Simulation summary

[r2SCAN+rVV10] GaBN2 (P-62m): cell volume per atom = 11.2 Å³ per atom
[rigid-ion Morse (force field)] Zr3GeO8 (I-42m), -2% [110] uniaxial strain: cell volume per atom = 11.0 Å³ per atom; vs measured: unstrained Zr3GeO8 (I-42m): volume = 10.91 Å³/atom (diffraction)
[DFT (PBEsol)] platinum silver aluminum arsenide (Pt2Ag2AlAs) (P4mm), -0.5% biaxial strain parallel to (100): cell volume per atom = 16.8 Å³ per atom
[rigid-ion Morse (force field)] Mg6ZnO7 (R-3m), +0.5% biaxial strain in the (11-20) plane: cell volume per atom = 9.5 Å³ per atom
[DFT (PBEsol)] MgAgHBr2 (P2/m): cell volume per atom = 20.4 Å³ per atom
[revTPSS] rock-salt InSe, pressure: 1 GPa: cell volume per atom = 24.6 Å³ per atom
[MACE-MPA-0+D3(BJ) (machine-learned potential)] Ga2Al3P2As3 (R3m), +3% uniaxial strain along [1-100]: cell volume per atom = 22.0 Å³ per atom
[SevenNet-l3i5 (machine-learned potential)] tantalum tungsten nitride (Ta3WN4) (Imm2), -1% biaxial strain parallel to (010): cell volume per atom = 10.6 Å³ per atom
[DFT (PBE)] intermetallic Nb5Sn3 (I4/mcm): cell volume per atom = 19.7 Å³ per atom
[DFT (PBE)] Au4PbBi (F-43m): cell volume per atom = 22.3 Å³ per atom
[DFT (PBE)] ordered InAs0.125P0.125Sb0.75 (Imm2): cell volume per atom = 34.3 Å³ per atom
[DFT (PBEsol)] thallium arsenide (TlAs) (Pm-3m): cell volume per atom = 23.1 Å³ per atom
[PET-OMAD-S (machine-learned potential)] TiGeSi (Fdd2), pressure: 3 GPa: cell volume per atom = 14.3 Å³ per atom
[DFT (PBE)] GeSi3C (C2/m): cell volume per atom = 16.3 Å³ per atom
[PET-OMAD-S (machine-learned potential)] lanthanum nickel silicide (LaNi2Si3) (P6/mmm), +1.6% biaxial strain parallel to (0001): cell volume per atom = 15.0 Å³ per atom
[PBE+D3(BJ)] Sn2SSe3 (P3m1), -1.5% biaxial strain in the (0001) plane: cell volume per atom = 24.4 Å³ per atom
[rev-vdW-DF2] CrBr2 (P42/mnm): cell volume per atom = 25.6 Å³ per atom
[r2SCAN meta-GGA] ordered NaTa0.5Nb0.5O3 (C2): cell volume per atom = 13.4 Å³ per atom
[DFT-LDA] CsPbI2Br (P4/mmm): cell volume per atom = 44.1 Å³ per atom; vs measured: CsPbI2Br (P21/m): volume = 48.16 Å³/atom (295 K, diffraction)
[MACE-MPA-0 (machine-learned potential)] titanium niobium oxide (TiNbO4) (I-4m2), +1.2% biaxial strain parallel to (001): cell volume per atom = 12.6 Å³ per atom
[DFT (PBEsol)] Sn5Ge11 (Pm), -0.8% biaxial strain in the (001) plane: cell volume per atom = 26.1 Å³ per atom
[PET-OMAD-S (machine-learned potential)] Ga (I-43d), +1% biaxial strain parallel to (111): cell volume per atom = 17.6 Å³ per atom; vs measured: unstrained Ga (Cmcm): volume = 18.63 Å³/atom (220 K, diffraction)
[PET-OMAD-S (machine-learned potential)] Pb2ScTaS6 (C2/m): cell volume per atom = 22.2 Å³ per atom
[vdW-DF-cx] ilmenite-type LiAsO3 (R-3): cell volume per atom = 9.9 Å³ per atom; vs measured: volume = 9.48 Å³/atom (diffraction)
[vdW-DF2] intermetallic PtHg2 (P4/mmm), -1.5% [110] uniaxial strain: cell volume per atom = 25.4 Å³ per atom; vs measured: unstrained PtHg2 (P4/mmm): volume = 21.33 Å³/atom (diffraction)
[DFT (PBEsol)] ScInSi2O7 (C2), -2% biaxial strain in the (010) plane: cell volume per atom = 11.6 Å³ per atom
[PBE+D3(BJ)] ordered GaP0.2As0.2Sb0.6 (R3m): cell volume per atom = 26.1 Å³ per atom
[MACE-MPA-0 (machine-learned potential)] AuPbO2 (P63/mmc): cell volume per atom = 18.9 Å³ per atom
[MACE-MPA-0 (machine-learned potential)] Ni3Sb2PBr (C2): cell volume per atom = 18.8 Å³ per atom
[CHGNet 0.3.0 (machine-learned potential)] cubic Laves phase Rh2Y, -0.75% biaxial strain parallel to (001): cell volume per atom = 18.0 Å³ per atom; vs measured: unstrained Rh2Y (Fd-3m): volume = 17.56 Å³/atom (diffraction)
[DFT (PBEsol)] SmLaSb2Te2 (P4mm), +1.5% biaxial strain in the (100) plane: cell volume per atom = 29.7 Å³ per atom
[SevenNet-0 (machine-learned potential)] bismuth cobalt nickel oxide (Bi2CoNiO6) (P4mm): cell volume per atom = 12.6 Å³ per atom